First-principles data

r2SCAN gives Ca2VO3 [Immm] (-0.8% uniaxial strain along [010]) a magnetization M of 0.0 μ_B/atom.
MS-B86bl gives Y2CrN [R-3m, rhombohedral] ((0001)-plane biaxial strain: +1.5%) a magnetization M of 0.8 μ_B/atom.
HSE06 gives CsErS2 [R-3m, rhombohedral] a magnetization M of 0.8 μ_B/atom.
LDA gives wolframite-type NiMoO4 [P2/c] (+2% biaxial strain in the (010) plane) (remark: not the ground state) a magnetization M of 0.3 μ_B/atom.
HSE06 predicts that Fe2PtPd [Cmmm, orthorhombic] has a magnetization M of 1.9 μ_B/atom.
r2SCAN predicts that Fe9Ge [C2/m, monoclinic] (at p = 20 GPa) has a magnetization M of 2.2 μ_B/atom.
PBEsol gives BaCo2F6 [P-31m, trigonal] ([11-20] axis strained uniaxially by +1.6%) a magnetization M of 0.7 μ_B/atom.
PBEsol+SOC gives MnFeZn4 [P4/mmm, tetragonal] a magnetization M of 0.9 μ_B/atom.
v2-sregTM predicts that L10 CoPt [P4/mmm] has a magnetization M of 1.1 μ_B/atom. Experiment gives it a net moment of 1.2 μB/atom.
PBEsol predicts that LiSmS2 [R-3m, rhombohedral] has a magnetization M of 1.2 μ_B/atom.
MS1 gives CoCu4Sn [F-43m, cubic] (remark: not the ground state; doubtful: the cell isn't fully relaxed) a magnetization M of 0.3 μ_B/atom.
r2SCAN+rVV10 predicts that L12 FePd3 has a magnetization M of 1.1 μ_B/atom. Experimentally, it has a net moment of 1.1 μB/atom (reduced to 0 K, by magnetic induction measurements).
HSE06 predicts that YRuO3 [Pnma] (+0.8% biaxial strain in the (010) plane) has a magnetization M of 0.2 μ_B/atom.
r2SCAN-L gives WCo2Ni [P4/mmm] (on the lattice of TiCo2Ni) a magnetization M of 0.0 μ_B/atom.
r2SCAN predicts that RhCo4 [R-3m, rhombohedral] has a magnetization M of 1.6 μ_B/atom.
HSE06 predicts that Sc3Ti3In2 [Amm2] has a magnetization M of 0.8 μ_B/atom.
HSE06 predicts that Ti2PdAu [Fm-3m, cubic] (at the lattice parameters of Sc2PdAu) has a magnetization M of 0.8 μ_B/atom.
LDA+U predicts that Eu2CdBi2 [Cmc21, orthorhombic] has a magnetization M of 2.8 μ_B/atom.
AM05 gives MnGa2O4 [I-4, tetragonal] a magnetization M of 0.7 μ_B/atom.
r2SCAN predicts that Ni2Ag3 [R-3m, rhombohedral] (remark: doubtful) has a magnetization M of 0.3 μ_B/atom.
PBEsol gives MnFe5Al3 [Fmm2, orthorhombic] (remark: doubtful) a magnetization M of 0.2 μ_B/atom.
r2SCAN predicts that MoTeS4 [P2/m, monoclinic] (+3% biaxial strain parallel to (100), zero out-of-plane strain) has a magnetization M of 0.3 μ_B/atom.
r2SCAN predicts that TiAgF6 [P-1, triclinic] (+1.5% biaxial strain parallel to (001), zero out-of-plane strain) has a magnetization M of 0.1 μ_B/atom.
r2SCAN gives LaCo2Si2 [I4/mmm] (on the lattice of LaOs2Si2) a magnetization M of 0.3 μ_B/atom.